Calculated properties

CsKInBi (R3m) (at 1.5 GPa) was studied in r2SCAN meta-GGA, where its V/N equals 40.0 Å3/atom.

NpCuNO (P4/nmm) was studied in DFT (PBEsol), where its V/N equals 11.4 Å3/atom.

ordered Mg0.5Zn0.5Ge0.5Si0.5As2 (I-4) (+2.4% uniaxial strain along [110]) was studied in MACE-MPA-0 (machine-learned potential), where its V/N equals 24.0 Å3/atom.

Ge3P4 (P-43m) was studied in r2SCAN meta-GGA, where its V/N equals 20.3 Å3/atom.

Within DFT (PBEsol), MoPt4Ni4 (I4/mmm) is found to have a V/N of 13.1 Å3/atom.

Within HSE06 hybrid DFT, Sr3TaN3 (Cmcm) is found to have a V/N of 20.1 Å3/atom.

Within r2SCAN meta-GGA, ordered Cd0.25Hg0.75S (P-43m) (-3% biaxial strain in the (110) plane) is found to have a V/N of 25.3 Å3/atom.

Within HSE06+D3(BJ), C26H12Br4GaS14 (P21/m) (-1.6% biaxial strain in the (001) plane) is found to have a V/N of 15.3 Å3/atom. When unstrained C26H12Br4GaS14 (P21/m) is measured, the volume is 16.26 Å³/atom (298 K, diffraction).

PdFe5B2 (Immm) was studied in HSE06 hybrid DFT (remark: doubtful: it relaxed to a cell whose proportions differ from the given one's by over 8%), where its V/N equals 11.5 Å3/atom.

Within HSE06 hybrid DFT, NiAgPd2Al2 (P3m1) is found to have a V/N of 14.2 Å3/atom.

Within HSE06 hybrid DFT, RuIrAg3Al5 (Cm) is found to have a V/N of 16.8 Å3/atom.

Y3Ru2In (P4/mmm) (-1% uniaxial strain along [100]) was studied in r2SCAN meta-GGA, where its V/N equals 21.9 Å3/atom.

Within DFT (PBEsol), Ti2CoCuAl4 (R-3m) is found to have a V/N of 13.9 Å3/atom.

Within DFT (PBEsol), V3GaC (Cmcm) is found to have a V/N of 11.9 Å3/atom.

Within WC, TaTi3 (I4/mmm) is found to have a V/N of 17.0 Å3/atom.

Within HSE06 hybrid DFT, MgCdHg2Te4 (I-42m) is found to have a V/N of 34.9 Å3/atom.

Within DFT (PBEsol), Mg3Zn3SeTe5 (P3m1) is found to have a V/N of 29.5 Å3/atom.

SbInO3 (Pnma) was studied in r2SCAN meta-GGA, where its V/N equals 13.5 Å3/atom.

Within DFT (PBEsol), Co4PtPd2Ni3 (P4mm) is found to have a V/N of 11.9 Å3/atom.

NbS2 (P63mc) was studied in BEEF-vdW, where its V/N equals 21.2 Å3/atom.

InGa3Al2N6 (R3) (-1% biaxial strain in the (11-20) plane) was studied in DFT (PBEsol), where its V/N equals 11.5 Å3/atom.

C5H4N2O2 (P21/m) (at 3 GPa) was studied in r²SCAN+D3(BJ), where its V/N equals 8.4 Å3/atom. Experimentally, C5H4N2O2 (P21/m) at ambient pressure has a volume of 10.17 Å³/atom (293 K, diffraction).

ordered Ge6.5Si0.5C (Cm) (-1% uniaxial strain along [001]) was studied in HSE06 hybrid DFT, where its V/N equals 19.4 Å3/atom.

Within r2SCAN meta-GGA, AuAg2Sn3 (P63/mmc) is found to have a V/N of 23.1 Å3/atom.

Ni2CuIn2 (P-3m1) was studied in MACE-MPA-0 (machine-learned potential), where its V/N equals 16.4 Å3/atom.

Within HSEsol, TaNbFe (Fmmm) is found to have a V/N of 15.0 Å3/atom.

Within DFT-LDA, Ge8H19AlCl2N2 (P21) is found to have a V/N of 13.8 Å3/atom.

Hf4Ru3Zn (P4/mmm) was studied in HSE06 hybrid DFT, where its V/N equals 17.1 Å3/atom.

Within HSEsol, ordered SrCd0.5Zn0.5OS (P3m1) is found to have a V/N of 19.8 Å3/atom.

Within r2SCAN meta-GGA, PbCu3Te2Se2 (Fmm2) is found to have a V/N of 25.7 Å3/atom.

Within DFT (PBEsol), SnNi3 (I4/mmm) is found to have a V/N of 12.5 Å3/atom. Experiment gives SnNi3 (Fm-3m) a volume of 13.37 Å³/atom (diffraction).

In6N4PAs (P3m1) (at 4 GPa) was studied in DFT (PBEsol), where its V/N equals 18.1 Å3/atom.